We ran LDA on a Bi(Te) center (next to 3 Sc) in Ge1 Sb2 Sc2 Te7 in P-3m1 (1 in 21) (remark: doubtful) and found that its calculated widest gap in the density of states around EF is 0.265 eV.
When BeZnTe2 in Cm is calculated with HSE06, the calculated widest gap in the density of states around EF is 2.777 eV and the calculated energy gap between occupied and unoccupied states is 2.777 eV.
When a neutral Ge(V) center in Ge1 O8 Sr1 V2 in P-3 (36-atom cell) is calculated with HSE06, the calculated widest gap in the density of states around EF is 3.304 eV, the calculated energy gap between occupied and unoccupied states is 1.595 eV, the total spin moment per cell is 1 Bohr magnetons and the largest single-site spin moment (m_max) is 0.698 Bohr magnetons.
We ran HSE06+D3(BJ) on Pt2 S3 Se3 Zr1 in P3m1 and found that its calculated widest gap in the density of states around EF is 0.288 eV and its calculated energy gap between occupied and unoccupied states is 0.288 eV.
We ran r2SCAN+D4 on rhombohedral perovskite lanthanum aluminate and found that its calculated widest gap in the density of states around EF is 4.393 eV and its calculated energy gap between occupied and unoccupied states is 4.393 eV. Experimentally, it has a band gap of 5.6 eV (single crystal, optical measurement).
When a Se(S) center in Ag3 Fr1 S2 in P-3m1 (1 in 12) is calculated with TASK, the calculated widest gap in the density of states around EF is 3.296 eV and the calculated energy gap between occupied and unoccupied states is 3.296 eV.
We ran DD-r2SCANH on chalcopyrite AgGaS2 in I-42d and found that its calculated widest gap in the density of states around EF is 2.432 eV and its calculated energy gap between occupied and unoccupied states is 2.432 eV. Experiment gives it a band gap of 2.7 eV.
When a N(O) center (next to 2 Nb) in Bi1 K3 Nb2 O9 in P-3m1 (1 in 18) is calculated with HSE06, the calculated widest gap in the density of states around EF is 0.751 eV, the calculated energy gap between occupied and unoccupied states is 0.000 eV, the total spin moment per cell is 1 Bohr magnetons and the largest single-site spin moment (m_max) is 0.638 Bohr magnetons.
When a neutral V(As) center (site 1 of 3) in ordered Ga0.5Al0.5P0.125As0.875 in R3 (32-atom cell) is calculated with HSE06, the calculated widest gap in the density of states around EF is 0.344 eV and the calculated energy gap between occupied and unoccupied states is 0.000 eV.
We ran evGW@r2SCAN on a neutral V(W) center in O6 Sr1 W2 in C2/m (27-atom cell) and found that its calculated widest gap in the density of states around EF is 6.438 eV and its calculated energy gap between occupied and unoccupied states is 6.438 eV.
We ran WC on β-K2SO4-type barium orthosilicate and found that its calculated widest gap in the density of states around EF is 4.751 eV and its calculated energy gap between occupied and unoccupied states is 4.751 eV.
When a neutral V(S) center (6-fold site) in a sheet of S1 Sb2 Te2 (40-atom cell) is calculated with HISS+SOC (remark: doubtful: the cells may differ in a second way, such as a distortion that only some of them made, so their differences needn't come from the stated change), the calculated widest gap in the density of states around EF is 1.465 eV and the calculated energy gap between occupied and unoccupied states is 1.465 eV.
When In1 N4 Sc2 Y1 in Imma is calculated with HSE06, the calculated widest gap in the density of states around EF is 1.896 eV and the calculated energy gap between occupied and unoccupied states is 1.896 eV.
When a neutral V(Cd) center in ordered Mg0.5Cd0.5S0.75Se0.25 in Cmmm (32-atom cell) is calculated with HSE06, the calculated widest gap in the density of states around EF is 1.534 eV and the calculated energy gap between occupied and unoccupied states is 0.000 eV.
We ran HSE06 on a Ta(Nb) center in CsNbCl6 (cesium hexachloroniobate(V)) in R-3m (1 in 4) and found that its calculated widest gap in the density of states around EF is 3.252 eV and its calculated energy gap between occupied and unoccupied states is 3.252 eV.
We ran r2SCAN on Pb4Hf3TiO12 in Pm and found that its calculated widest gap in the density of states around EF is 3.269 eV and its calculated energy gap between occupied and unoccupied states is 3.269 eV.
We ran HSEsol on S substituting for F in Cs3TeO3F3 in R3 (1 in 9) and found that its calculated widest gap in the density of states around EF is 2.051 eV, its calculated energy gap between occupied and unoccupied states is 2.051 eV, its total spin moment per cell is 1 Bohr magnetons and its largest single-site spin moment (m_max) is 0.463 Bohr magnetons.
We ran r2SCAN on a neutral Cl interstitial in TlCuBiCl6 in C2 (27-atom cell) and found that its calculated widest gap in the density of states around EF is 2.499 eV and its calculated energy gap between occupied and unoccupied states is 0.000 eV.
We ran r2SCAN+D4 on a neutral V(O) center (site 3 of 3) in F1 La1 O4 Te1 in C2/m (28-atom cell) and found that its calculated widest gap in the density of states around EF is 3.128 eV and its calculated energy gap between occupied and unoccupied states is 3.128 eV.
When a neutral V(Pb) center in Pb2FeTaO6 (lead iron tantalate) in Amm2 (30-atom cell) is calculated with HSE06 (remark: not the ground state), the calculated widest gap in the density of states around EF is 0.970 eV, the calculated energy gap between occupied and unoccupied states is 0.970 eV, the total spin moment per cell is 13 Bohr magnetons and the largest single-site spin moment (m_max) is 4.104 Bohr magnetons.
We ran B3LYP on a neutral Hg-on-Zn antisite (site 2 of 6) in HgZn3S4 in R3m (48-atom cell) and found that its calculated widest gap in the density of states around EF is 1.661 eV and its calculated energy gap between occupied and unoccupied states is 1.661 eV.
We ran HSE06 on Ge substituting for Si in Mg2SnSiN4 in I-42m (1 in 5) and found that its calculated widest gap in the density of states around EF is 2.634 eV and its calculated energy gap between occupied and unoccupied states is 2.634 eV.
We ran HSE06 on a P(Te) center (site 2 of 5) in ordered Cd0.6Hg0.4Te in Cm (1 in 15) and found that its calculated widest gap in the density of states around EF is 0.851 eV and its calculated energy gap between occupied and unoccupied states is 0.000 eV.
When MnGeCl4 in C2/m is calculated with DD-r2SCANH, the calculated widest gap in the density of states around EF is 4.736 eV, the calculated energy gap between occupied and unoccupied states is 4.736 eV and the largest single-site spin moment (m_max) is 4.642 Bohr magnetons.